Calculations on Al2InN3 (space group Cmc21) (+3% biaxial strain in the (001) plane, other dimensions held) with PBE+D4 yield a calculated direct band gap of 1.742 eV.

With HSE06@PBE, we obtain for β-Pb3P2O8 a calculated direct band gap of 4.795 eV.

Calculations on NaZn4As3 (space group P4/mmm, no. 123) with GGA-PBEsol (remark: doubtful: the gap is so narrow that the bands may be crossed or inverted) yield a calculated direct band gap of 0.062 eV.

With HSEsol, we obtain for ordered Ba0.5Ca0.5TiO3 (space group Cmcm, no. 63) a calculated direct band gap of 3.278 eV.

Calculations on OsSbSe (space group P21/c) (+2.4% biaxial strain in the (001) plane) with GGA-PBEsol yield a calculated direct band gap of 1.123 eV.

Calculations on Sc3InN4 (space group Cmmm) with HSE06 yield a calculated direct band gap of 1.881 eV.

With vdW-DF-cx, we obtain for Na2H3CO4F (space group P21/m, no. 11) ((010) plane strained biaxially by +1%) a calculated direct band gap of 5.433 eV.

With GGA-PBEsol, we obtain for AuAgI2 (space group R3m, no. 160) a calculated direct band gap of 0.175 eV.

Calculations on GaAl5N6 (space group P3m1, no. 156) with AM05 yield a calculated direct band gap of 3.355 eV.

With HSE06@PBE, we obtain for ordered Ge1.5Si1.5N4 (space group Imm2, no. 44) a calculated direct band gap of 3.265 eV.

Calculations on HfSiO4 (space group P321) with LDA yield a calculated direct band gap of 4.427 eV.

Calculations on NaCdSb (space group Pnma, no. 62) (+2.4% (100) biaxial strain, out-of-plane dimension fixed) with r2SCAN+D3(BJ) yield a calculated direct band gap of 0.232 eV.

With HSE06, we obtain for MgS (space group P63mc, no. 186) a calculated direct band gap of 4.570 eV.

Experiment gives SrTiO3 (Pm-3m) a smallest direct gap of 3.74 eV (photoelectrolysis quantum efficiency). Calculations on SrTiO3 (space group Amm2, no. 38) with HSEsol yield a calculated direct band gap of 3.891 eV.

With GGA-PBE, we obtain for InGa2Al3N6 (space group Cm, no. 8) a calculated direct band gap of 1.873 eV.

With PBE+SOC, we obtain for PbTiO3 (space group Amm2, no. 38) (+2% (001) biaxial strain, out-of-plane dimension fixed) a calculated direct band gap of 2.519 eV.

Calculations on PbGe3S4 (space group Cm, no. 8) with HSE06@PBE yield a calculated direct band gap of 1.722 eV.

With GGA-PBEsol, we obtain for a free-standing 2D crystal of SnBr2 a calculated direct band gap of 2.588 eV.

With HSE06@PBE, we obtain for BPO4 (space group I222, no. 23) (+1.5% [100] uniaxial strain) a calculated direct band gap of 8.127 eV.

Calculations on ordered In0.75Ga0.25N (space group P3m1, no. 156) with HSE06 yield a calculated direct band gap of 0.839 eV.

In the lab, Ga1.5Al0.5O3 (alloy, monoclinic beta, C2/m) shows a band gap of 5.15 eV (film, XPS energy loss onset). With HSE06@PBE, we obtain for ordered Ga1.5Al0.5O3 (space group Cm, no. 8) a calculated direct band gap of 4.536 eV.

With HSE06@PBE, we obtain for InGa2N3 (space group Cm, no. 8) ((001) plane strained biaxially by -3%) a calculated direct band gap of 1.920 eV.

Calculations on ordered Ga0.5In0.25Al0.25As (space group P3m1, no. 156) with PBE0 yield a calculated direct band gap of 1.327 eV.

In experiments on HfO2 (P21/c), the smallest direct gap is 5.61 eV (monoclinic, powder, 300 K, diffuse reflectance). Calculations on monoclinic HfO2 (space group P21/c, no. 14) with HSEsol yield a calculated direct band gap of 5.613 eV.